Calculated properties

PBEsol predicts that a two-dimensional crystal of CrTe₂ (chromium ditelluride) has a lowest optical phonon at the zone centre (negative if imaginary) of 99.31 cm⁻¹. When unstrained WPbO4 (scheelite, I41/a) is measured, the band gap is 3.9 eV. HSE06 gives WPbO₄ in P2₁3, No. 198 (on the lattice of WSnO4) a theoretical band gap of 5.7 eV. LDA gives RbKNaP in P6₃mc, No. 186 an electron effective mass of 0.13 electron masses. r²SCAN predicts that PbSi₅C₃Ge₃ in P3m1, No. 156 has a volume of 16 Å³ per atom. r²SCAN gives Ca₄AsS₂Cl in I4/mmm, No. 139 an elastic constant C13 of 19.92 GPa, an elastic constant C33 of 96.22 GPa, an elastic constant C44 of 29.21 GPa, a Poisson's ratio (Hill average) of 0.216, a longitudinal speed of sound in a polycrystal of 5.899 km/s and a transverse speed of sound in a polycrystal of 3.551 km/s. LDA (VWN) predicts that Cr₅Fe₃ in Cmmm, No. 65 has a density of states within about 0.2 eV of the Fermi level of 1.183 states/eV per atom, a spin polarisation near the Fermi level of 28.15 % and a largest spin moment on one atom of 1.781 μB. rSCAN predicts that Nb₃MoN₄ in P6̄m2, No. 187 (+1.5% biaxial strain in the (0001) plane) has a density of states within about 0.2 eV of the Fermi level of 0.296 states/eV per atom, an energy relative to the unstrained cell of 10.12 meV/atom and a mean in-plane stress, positive in tension of 10.33 GPa. vdW-DF3-opt2 predicts that SrY4S5 in R-3m (on the lattice of SrY4Se5) has a theoretical band gap of 0.0 eV. WC predicts that CsHgN3O6 in R3 (-1.5% biaxial strain in the (0001) plane) has an electron effective mass of 0.43 electron masses. r²SCAN gives FeRhCu₂ in P4/mmm, No. 123 a density of 9.526 g/cm³, a mean distance to the nearest neighbour of 2.540 Å, a lattice constant a of 3.592 Å, a lattice constant c of 3.861 Å and a mean distance from the Cu site to its 12 nearest neighbours of 2.605 Å. In the lab, SrO (Fm-3m) shows a volume of 17.18 Å³/atom (diffraction). optPBE-vdW gives rock-salt strontium monoxide in Fm3̄m, No. 225 a volume of 18 Å³ per atom. PBEsol gives U2NiZnSn2 in P-6m2 a density of states within about 0.2 eV of the Fermi level of 1.446 states/eV per atom, a spin polarisation near the Fermi level of 34.67 % and a largest spin moment on one atom of 1.842 μB. r²SCAN gives GeTl₂S₄ in C2/m, No. 12 a formation energy of -0.1 eV per atom. r²SCAN gives WTiSi₂C₄ in P3m1, No. 156 (P3m1 order with 40% unlike pairs) a theoretical band gap of 0.0 eV. Measurements on CuAlS2 (I-42d) find a volume of 18.57 Å³/atom (diffraction). CHGNet 0.3.0+D3(BJ) (machine-learned potential) gives CuAlS₂ (copper aluminium disulphide) in Fdd2, No. 43 a volume of 18 Å³ per atom. PET-OMat-S (machine-learned potential) predicts that Co2AgSi4 in R-3m has a shear modulus (Hill average) of 32.44 GPa, a Young's modulus (Hill average) of 89.13 GPa, an elastic constant C11 of 195.6 GPa, an elastic constant C12 of 103.7 GPa, an elastic constant C13 of 54.65 GPa and an elastic constant C33 of 241.6 GPa. r²SCAN gives CuInSnSe₄ in Imma, No. 74 a volume of 24 Å³ per atom. PBEsol predicts that Ag₄Ni₅ in I4/mmm, No. 139 has a magnetic moment of 0.3 μB per atom. HSE06 gives SrCaN4 in C2 a theoretical band gap of 0.0 eV. PBEsol gives MgZn₅Se₂Te₄ in P3m1, No. 156 (on the lattice of MgCd5Se2Te4) a theoretical band gap of 0.4 eV. r²SCAN gives NiSi₂ (nickel disilicide) in Fm3̄m, No. 225 (+0.75% biaxial strain in the (001) plane) a lowest optical phonon at the zone centre (negative if imaginary) of 314.7 cm⁻¹. PBEsol predicts that Ag2CdGeTe3S in P1 (P1 order with 50% unlike pairs) has an energy relative to the P1 order with 67% unlike pairs of 6.135 meV/atom. Experiment gives As2S5 (amorphous) an optical gap of 2.2 eV (optical absorption edge). optB88-vdW predicts that As2S5 in C2/m has a theoretical band gap of 1.2 eV. PBEsol predicts that Ge3Si2C in P3m1 has a volume of 18 Å³ per atom. HSE06+D3(BJ) gives VMo₃S₇Se in Cm, No. 8 (on the lattice of TaMo3S7Se) a density of states within about 0.4 eV of the Fermi level of 0.185 states/eV per atom. PBEsol+U predicts that NdCu₂BiO₂Se₂ in P4mm, No. 99 (remark: doubtful) has a hole mass (harmonic mean over directions) of 1.282 m_e. r²SCAN predicts that Rb₄KNaBi₂ in P6̄m2, No. 187 (remark: doubtful: the gap is so narrow that the bands may be inverted) has an electron effective mass of 0.10 electron masses. PBEsol gives Ba₂Pt₄CuGe₃ in P4̄m2, No. 115 (on the lattice of Ba2Au4CuGe3) a density of states within about 0.2 eV of the Fermi level of 0.580 states/eV per atom. HSE12 gives CoTe (cobalt monotelluride) in I4/m, No. 87 a theoretical band gap of 0.0 eV. TASK predicts that Pb3SeTe2 in Cmmm (at 6 GPa) has a density of states within about 0.2 eV of the Fermi level of 0.369 states/eV per atom. SCAN predicts that AsSb5 in Cm (-2.4% biaxial strain in the (001) plane) has a density of states within about 0.2 eV of the Fermi level of 0.105 states/eV per atom. r²SCAN+D3(BJ) gives ordered W₀.₇₅Mo₀.₂₅Se₂ in P6̄m2, No. 187 a volume of 21 Å³ per atom.